Calculated properties

Task: estimate the PET-OMAD-S (machine-learned potential) result for hexagonal close-packed Ru (+0.75% biaxial strain in the (10-10) plane).
Answer: volume 13.4 Å³ per atom
Experiment gives unstrained Ru (P63/mmc) a volume of 13.55 Å³/atom (diffraction).

Q: What does DFT-PBE give for OsPt₂ (Immm)?
A: The volume is 15.1 Å³ per atom.

Task: estimate the MACE-MPA-0 (machine-learned potential) result for In₂ScAlO₆ (P6̄m2).
Answer: volume 12.3 Å³ per atom

Q: What does vdW-DF-C09 give for TaSnPt2Se8 (P2/m)?
A: The volume is 22.9 Å³ per atom.